At the PBEsol level, LiRuZn$_{2}$ intermetallic (Fm$\bar{3}$m) (remark: without LO-TO splitting) shows a maximum zone-center phonon frequency (no LO-TO splitting) of 412 cm^-1.

At the PET-MAD-S 1.6 (machine-learned potential) level, TiMoN2 (P3m1) (-4.5% biaxial strain in the (10-10) plane) shows a mean atomic volume of 9.4 Å^3/atom.

At the PBEsol level, yttrium scandium indium nitride (YSc$_{4}$InN$_{6}$) (C2) shows a harmonic mean of the directional hole effective masses of 0.443 m₀.

According to PBEsol, indium gallium nitride (InGa$_{2}$N$_{3}$) (Cmc2$_{1}$) has a harmonic mean of the directional hole effective masses of 0.308 m₀.

According to PBE, Hg2SSe (P3m1) (-3.6% biaxial strain in the (0001) plane) (remark: without LO-TO splitting) has a maximum zone-center phonon frequency (no LO-TO splitting) of 242 cm^-1.

According to SevenNet-0 (machine-learned potential), ScLu2AlO6 (R3) has a frequency of the lowest Γ-point optical mode (negative values denote imaginary frequencies) of 125.0 cm^-1.

According to r2SCAN, aluminum indium oxide (AlInO$_{3}$) (R3c) (remark: doubtful: it includes the strain energy of another functional's geometry) has a heat of formation of -2.57 eV atom⁻¹.

At the PBEsol level, La$_{2}$Pd$_{2}$ZnSn intermetallic (Pc) (-1.2% equibiaxial strain in (100)) shows a density of states within about 0.4 eV of the Fermi energy of 0.698 states/eV per atom, an energy relative to the unstrained structure of 1.268 meV atom⁻¹ and a mean in-plane normal stress in the tension-positive convention of -0.750 GPa.

At the PET-OMAD-S (machine-learned potential) level, YScInN3 (I4mm) (-2% biaxial strain in the (100) plane) shows a frequency of the lowest Γ-point optical mode (negative values denote imaginary frequencies) of 111.2 cm^-1.

According to PET-OMAD-S (machine-learned potential), L12 Pd3Sn (Pm-3m) (remark: without LO-TO splitting) has a maximum zone-center phonon frequency (no LO-TO splitting) of 203 cm^-1.

According to vdW-DF-cx, tantalum tin platinum sulfide (TaSnPtS$_{6}$) (P3m1) (under 1 GPa pressure) has a mean atomic volume of 19.6 Å^3/atom.

At the PBEsol level, ordered Hf$_{0.5}$Ti$_{0.5}$MoSi$_{4}$ (Pm) (+0.8% equibiaxial strain in (100)) shows a density of states within about 0.4 eV of the Fermi energy of 0.421 states/eV per atom, an energy relative to the unstrained structure of 1.396 meV atom⁻¹ and a mean in-plane normal stress in the tension-positive convention of 1.910 GPa.

According to vdW-DF-cx, ordered Mg$_{0.5}$Hg$_{0.5}$Se (P3m1) (-2.25% uniaxial deformation along [1$\bar{1}$00], cell otherwise fixed) has an energy relative to the unstrained structure of 2.759 meV atom⁻¹ and a tension-positive uniaxial stress of -1.456 GPa.

At the PET-OMAD-S (machine-learned potential) level, ordered Ta$_{0.5}$Nb$_{0.5}$Mo$_{2}$P$_{3}$ (Cm) shows a frequency of the lowest Γ-point optical mode (negative values denote imaginary frequencies) of 140.6 cm^-1.

At the RPBE level, V2RuFe (P4/mmm) (-1.6% biaxial strain in the (100) plane) shows a density of states within about 0.2 eV of the Fermi energy of 1.164 states/eV per atom, a spin polarisation in the vicinity of the Fermi level of 33.28 %, a largest local spin magnetic moment μ$_{spin}$ of 1.736 Bohr magnetons, an energy relative to the unstrained structure of 5.799 meV atom⁻¹ and a mean in-plane normal stress in the tension-positive convention of -4.612 GPa.

According to vdW-DF-cx, rhombohedral RbGeI3 (R3m) (-1.5% biaxial strain in the (10-10) plane) has a mean in-plane normal stress in the tension-positive convention of -0.452 GPa.

At the EAM (force field) level, Ni4Pd (Immm) shows a compression modulus of 155 GPa.

At the PBE+U level, silver nickel iron fluoride (Ag$_{2}$NiFeF$_{7}$) (Imma) shows a unit-cell parameter a of 7.529 Å, a unit cell dimension b of 10.51 Å and a cell parameter along the c axis of 7.691 Å. Experimentally, it has a = 7.345, b = 10.345, c = 7.692 Å (powder, on the paper's own axes).

According to PW91, tin nitride (Sn$_{3}$N$_{4}$) (P31c) (remark: doubtful: it includes the strain energy of another functional's geometry) has a heat of formation of 0.30 eV atom⁻¹.

At the PBEsol level, NiAs-type FeTe (ε_[0001] = +1%, uniaxial) shows a density of states within about 0.2 eV of the Fermi energy of 0.855 states/eV per atom, a Fermi velocity averaged over the Fermi surface of 3.432 10⁵ m/s, a spin polarisation in the vicinity of the Fermi level of -9.91 %, a largest local spin magnetic moment μ$_{spin}$ of 1.496 Bohr magnetons, an energy relative to the unstrained structure of 0.985 meV atom⁻¹ and a tension-positive uniaxial stress of 1.757 GPa. Experiment gives unstrained FeTe (P4/nmm) an ordered moment of 2 μB (for Fe, approximate, slightly off-stoichiometric).

According to EAM (force field), TiNi$_{2}$Cu intermetallic (Fm$\bar{3}$m) (remark: without LO-TO splitting) has a maximum zone-center phonon frequency (no LO-TO splitting) of 280 cm^-1.

At the GLLB-SC level, ordered Ga$_{0.25}$Al$_{0.75}$P$_{0.5}$As$_{0.5}$ (Pm) (ε_[001] = +0.8%, uniaxial) shows a harmonic mean of the directional hole effective masses of 0.305 m₀.

According to PBE+D3(BJ), Rb$_{2}$CaH$_{2}$Cl$_{2}$ (P4/mmm) (cell parameters taken from K$_{2}$CaH$_{2}$Cl$_{2}$) has a computed band gap of 3.68 eV.

According to PBE, a sheet of AsSbSeTe2 (+1.5% biaxial strain in its plane) has an energy relative to the unstrained structure of 3.268 meV atom⁻¹ and a mean in-plane 2D stress (positive = tensile) of 1.267 N/m.